With PBEsol, we obtain for FNSiSnSr₆ [F4̄3m] (remark: without LO-TO splitting) a highest optical phonon frequency at Γ of 393 cm⁻¹. Calculations on Mo2C [Pnma] with PBEsol yield an average DOS within approximately ±0.4 eV of the Fermi level of 0.515 states/eV per atom. With PET-OMat-S (machine-learned potential), we obtain for filled beta-cristobalite-type CsN₂Ta a volume per atom of 22.5 Å³/atom. Calculations on C₁₀H₆Cl₂N₂O₄ [P1̄] with rVV10 yield a volume per atom of 11.5 Å³/atom. In the lab, C10H6Cl2N2O4 (P-1) shows a volume of 12.06 Å³/atom (200 K, diffraction).